Calculated properties

| Compound | Space group | System | Method | Remark | Result | measured |
|---|---|---|---|---|---|---|
| Hf2 S1 Se1 Si2 | P4mm | - | MACE-MPA-0 (machine-learned potential) | - | elastic constant C44 100.8 GPa; isotropic Poisson ratio (VRH) 0.219; isotropic aggregate VP 5.475 km s⁻¹; S-wave velocity of the polycrystalline material 3.284 km s⁻¹; Debye temperature ΘD from the average sound velocity 418.0 K | - |
| Ge1 O8 Si1 Sn2 | Cmm2 | - | MACE-MPA-0 (machine-learned potential) | - | modulus of rigidity (Hill average) 115.8 GPa; modulus of elasticity (Hill average) 291.1 GPa; isotropic Poisson ratio (VRH) 0.257; isotropic aggregate VP 7.634 km s⁻¹; S-wave velocity of the polycrystalline material 4.367 km s⁻¹; Debye temperature ΘD from the average sound velocity 657.2 K | - |
| CuCo2S4 | Fd-3m | +0.8% biaxial strain in the (001) plane | DFT (PBE) | - | N(E) within ~0.4 eV of EF 0.493 states/eV per atom; energy difference ΔE with respect to the unstrained lattice 1.104 meV per atom; mean in-plane stress (negative in compression) 1.456 GPa | - |
| Al1 Te4 V1 | I-4 | - | PET-OMat-S (machine-learned potential) | - | bulk modulus 14 GPa | - |
| Ba4 Ge1 In2 Mg2 Si3 | Fmm2 | uniaxial strain ∥ [001]: +1% | DFT (r2SCAN) | - | cell volume per atom 31.2 Å^3/atom | - |
| MnCr₂O₄ (manganese chromite) | I4₁md | ε_biax = +3% in the (100) plane | DFT (r2SCAN) | - | calculated band gap 2.09 eV | unstrained MnCr2O4 (Fd-3m): band gap = 2.5 eV (single crystal, 10 K, optical conductivity onset from reflectivity) |
| MnB2 | P6/mmm | +0.75% biaxial strain in the (0001) plane | DFT (PBEsol) | - | cell volume per atom 7.5 Å^3/atom | unstrained MnB2 (P6/mmm): volume = 7.92 Å³/atom (diffraction) |
| Ta2W2Mo | I4mm | +1% biaxial strain in the (001) plane | BLYP | - | N(E) within ~0.2 eV of EF 0.536 states/eV per atom | - |
| cubic CaZrO3 | Pm-3m | at 1.5 GPa | rSCAN | - | calculated band gap 3.89 eV | - |
| Mn3 Tl1 Zn2 | P4/mmm | - | DFT (r2SCAN) | - | calculated band gap 0.00 eV | - |
| Ba2 Nb1 O6 Sn1 | P4/mmm | ε_biax = -1.5% in the (001) plane | DFT (PBE) | - | εzz (z normal to the (001) plane) 1.036 % | - |
| Pd2 Si2 Y1 | I4/mmm | with the lattice vectors of YNi₂Si₂ | DFT (PBEsol) | - | N(E) within ~0.2 eV of EF 0.445 states/eV per atom; modulus of rigidity (Hill average) 80.33 GPa; modulus of elasticity (Hill average) 218.1 GPa; elastic constant C11 334.5 GPa; elastic constant C12 164.1 GPa; elastic constant C13 241.4 GPa | - |
| Mo1 O6 Te1 | - | 2D slab, with the lattice vectors of WMoO₆ | DFT (PBE) | doubtful | N(E) within ~0.2 eV of EF 0.200 states/eV per atom | - |
| LiZnPSe4 | I-4 | - | PET-MAD-S 1.6 (machine-learned potential) | - | lowest zone-center optical phonon frequency (negative if imaginary) 57.61 cm-1 | - |
| S2 Se2 Ta1 W1 | P3m1 | ε_biax = +1% in the (0001) plane | PBE+D3(BJ) | - | cell volume per atom 19.6 Å^3/atom | - |
| Mo1 Pt1 Ti2 | Fm-3m | - | PET-OMat-S (machine-learned potential) | - | bulk modulus 187 GPa | - |
| Co1 In2 Ni1 | P4/mmm | ε_biax = +2% in the (100) plane | DFT (PBE) | - | magnetic moment per atom 0.12 Bohr magnetons per atom | - |
| La1 Na1 O6 Zr2 | Fm-3m | - | DFT (PBE) | - | lattice parameter along the a axis 8.285 angstrom; mass density 5.144 g/cc; mean NN distance 2.243 angstrom | - |
| Li2 Nb1 O6 Ta1 | R-3 | uniaxial strain ∥ [11-20]: +3% | HSE06@PBE | - | calculated band gap 4.65 eV | - |
| Ba5 O6 Sn1 | - | 2D slab, with the lattice vectors of Pb₅SnO₆ | HSE06@PBE | - | calculated Eg^dir 1.090 eV | - |
| Li1 Na1 O6 Ta2 | R3 | - | MACE-MPA-0 (machine-learned potential) | - | bulk modulus 103 GPa | - |
| VNbO4 | Cmmm | - | DFT (PBE) | - | cell volume per atom 11.2 Å^3/atom | - |
| 3C-gallium phosphide | - | - | GFN1-xTB (tight binding) | without LO-TO splitting | ω_max(Γ) 300 cm-1 | highest zone-centre phonon = 365 cm⁻¹ (zincblende, quoted experimental phonon frequency) |
| Na1 O4 Zn1 | P2/m | - | DFT (PBEsol) | - | lattice parameter along the a axis 3.952 angstrom; unit-cell parameter b 3.167 angstrom; c-axis length 5.132 angstrom; mass density 3.942 g/cc; mean NN distance 1.668 angstrom; cell angle beta (conventional cell) 92.16 ° | - |
| Ge2 Ni1 Si2 Ti1 | F222 | - | DFT (PBEsol) | - | cell volume per atom 14.0 Å^3/atom | - |
| La3Si2 | P4/mbm | -2.4% biaxial strain in the (001) plane | DFT (PBEsol) | - | N(E) within ~0.2 eV of EF 1.110 states/eV per atom | - |
| O5 Ti1 W1 | I4mm | - | DFT (LDA) | - | calculated Eg^dir 0.564 eV | - |
| Cl2 Cs1 Rb1 | P4/mmm | ε_biax = -1% in the (001) plane | RPBE | - | electron effective mass 0.36 mₑ | - |
| Mo1 S2 Se2 W1 | P3m1 | - | WC | - | calculated band gap 0.68 eV | Mo1 S2 Se2 W1 (alloy, P63/mmc): optical gap = 1.74 eV (nanostructure, UV-Vis absorbance) |
| Na₃As (sodium arsenide) | P6₃/mmc | - | PBEsol+D4 | - | cell volume per atom 24.4 Å^3/atom | volume = 25.17 Å³/atom (diffraction) |
| C1 Mo1 N1 Zr1 | P-3m1 | ε_biax = -1.5% in the (0001) plane | DFT (PBEsol) | - | N(E) within ~0.2 eV of EF 0.565 states/eV per atom; energy difference ΔE with respect to the unstrained lattice 6.694 meV per atom; mean in-plane stress (negative in compression) -6.268 GPa | - |
| N2 Ta1 Ti1 | P-6 | - | DFT (PBE) | - | N(E) within ~0.4 eV of EF 0.352 states/eV per atom | - |